DFT results

According to MACE-MPA-0 (machine-learned potential), Gd1 K1 Te2 [#166] has a bulk modulus K of 27 GPa. According to HSE06, Pb6 S2 Se1 Te3 [#47] (-0.75% biaxial strain in the (001) plane) has a longest Pb–neighbour distance in the first coordination sphere of 3.214 angstrom and an out-of-plane strain normal to (001) of 0.504 %. At the SevenNet-0 (machine-learned potential) level, a two-dimensional crystal of B2 N1 P1 shows a softest optical mode frequency at q = 0 (negative if unstable) of -122.3 cm^-1. According to Stillinger-Weber (force field), ordered Cd0.25Hg0.75Te [#31] (-2.25% biaxial strain in the (001) plane, other dimensions held) has an E_strained − E_unstrained of 10.78 meV per atom and a mean in-plane normal stress in the tension-positive convention of -2.364 GPa. According to PET-OMAD-S (machine-learned potential), Al5 Pt2 Ti1 [#139] (+2.4% uniaxial strain along [100], other dimensions held) has an E_strained − E_unstrained of 4.674 meV per atom and a stress along the uniaxial loading direction (positive for tension) of 4.138 GPa. According to HSEsol, Co3NiAl2 [Cm] (+1.6% biaxial strain in the (100) plane) has an electronic DOS in a window of about ±0.2 eV centered on the Fermi energy of 0.257 states/eV per atom, a degree of spin polarisation around E_F of -15.77 % and a maximum local spin moment of 1.786 μ_B. According to HSE06, ordered VS0.5Te0.75Se0.75 [#6] has an electronic DOS in a window of about ±0.4 eV centered on the Fermi energy of 0.121 states/eV per atom, a degree of spin polarisation around E_F of 34.23 % and a maximum local spin moment of 1.377 μ_B. At the PET-OMat-S (machine-learned potential) level, Fe1 Sm1 Sn1 [#129] shows a formation energy from the elements of -0.30 eV per atom. According to r²SCAN, Al1 Au1 Cu1 Ga1 [#216] (on the lattice of NiCuGaAl) has an electronic DOS in a window of about ±0.2 eV centered on the Fermi energy of 0.270 states/eV per atom and an average Fermi velocity of 7.870 10⁵ m/s. At the HSE06 level, Fe3 Ga1 Mg2 [#166] shows a mean atomic volume of 16.0 A^3/atom. At the r²SCAN level, rhombohedral perovskite LaGaO3 (+3.6% shear strain between [0001] and [1-100]) (remark: doubtful) shows an orientationally averaged effective hole mass (harmonic average) of 1.336 m0. According to r²SCAN, MnNi7 [R-3m] (remark: doubtful) has a bulk modulus K of 198 GPa. According to MS1, Cu3 Mo3 Ru2 [#155] has a mean atomic volume of 13.7 A^3/atom. According to HSE06, tetragonal InTe [#140] (-0.8% biaxial strain in the (100) plane) has a mean atomic volume of 32.7 A^3/atom. When unstrained InTe (Fm-3m) is measured, the volume is 29.22 Å³/atom (diffraction). According to WC, In2 N1 Zr6 [#123] has an electronic DOS in a window of about ±0.2 eV centered on the Fermi energy of 1.015 states/eV per atom. At the vdW-DF2 level, Rb2SiH6 [Fm-3m] shows a computed band gap E_g of 2.31 eV. At the EAM (force field) level, Fe1 Pt4 Zr1 [#216] shows a bulk modulus K of 204 GPa. At the PET-OMat-S (machine-learned potential) level, Mg4 Ni3 Pd3 Ta2 [#123] shows a formation energy from the elements of -0.35 eV per atom. According to BEEF-vdW, Li2 Ni1 O4 Pb1 [#10] has a maximum local spin moment of 1.542 μ_B. According to SevenNet-l3i5 (machine-learned potential), N1 Nb1 [#109] has a G_VRH of 141.4 GPa, a VRH-averaged elastic modulus E of 360.4 GPa, a stiffness matrix element C11 of 553.0 GPa, a stiffness matrix element C12 of 195.9 GPa, a stiffness matrix element C13 of 133.8 GPa and a stiffness matrix element C33 of 401.9 GPa. In the lab, N1 Nb1 (hexagonal epsilon-N1 Nb1, P63/mmc) shows a shear modulus of 200.5 GPa (ceramic, 300 K, ultrasonic interferometry). In the lab, N1 Nb1 (hexagonal) shows a Young's modulus of 480 GPa. According to MACE-MPA-0 (machine-learned potential), Mg4CdHgTe6 [P1] has a G_VRH of 12.52 GPa, a VRH-averaged elastic modulus E of 33.37 GPa, a Poisson's ratio (Hill) of 0.333, a polycrystalline longitudinal elastic wave velocity v_l of 3.294 km s⁻¹, an isotropic aggregate V_S of 1.650 km s⁻¹ and a Debye characteristic temperature from elastic data of 167.8 K. According to LDA, cubic NO2 has an orientationally averaged effective hole mass (harmonic average) of 1.770 m0. At the HSE06+D3 level, Al2 Mg1 O6 Sn1 [#164] (at 4.5 GPa) shows a volumetric change of -5.932 %. According to PET-OMAD-S (machine-learned potential), Pt2 Rh1 Ru5 [#156] (+1.5% uniaxial strain along [11-20]) has a mean atomic volume of 13.9 A^3/atom. At the HSE06+D3 level, O2 Se1 [#26] (+0.75% biaxial strain in the (100) plane) shows an out-of-plane strain normal to (100) of -0.052 %. At the PBEsol level, Ir1 Sc2 Zn1 [#225] shows a softest optical mode frequency at q = 0 (negative if unstable) of 95.99 cm^-1. According to PBEsol, Ni3S [C2/m] (at 15 GPa) has an electronic DOS in a window of about ±0.2 eV centered on the Fermi energy of 0.854 states/eV per atom. According to PBEsol, B4 N1 P2 Sb1 [#25] has an electronic DOS in a window of about ±0.2 eV centered on the Fermi energy of 0.074 states/eV per atom. According to r²SCAN, O5 P2 Sr2 [#71] (on the lattice of Sr2B2O5) has an electronic DOS in a window of about ±0.2 eV centered on the Fermi energy of 0.334 states/eV per atom. According to LDA, CsAgC2 [P42/mmc] has a computed direct gap E_g,dir of 2.107 eV. At the LDA level, Ga1 Li8 [#139] shows a mean atomic volume of 17.0 A^3/atom. According to HSE06, Al2 Mg1 Se4 [#40] has an energy relative to the I-4 ordering of 38.59 meV per atom.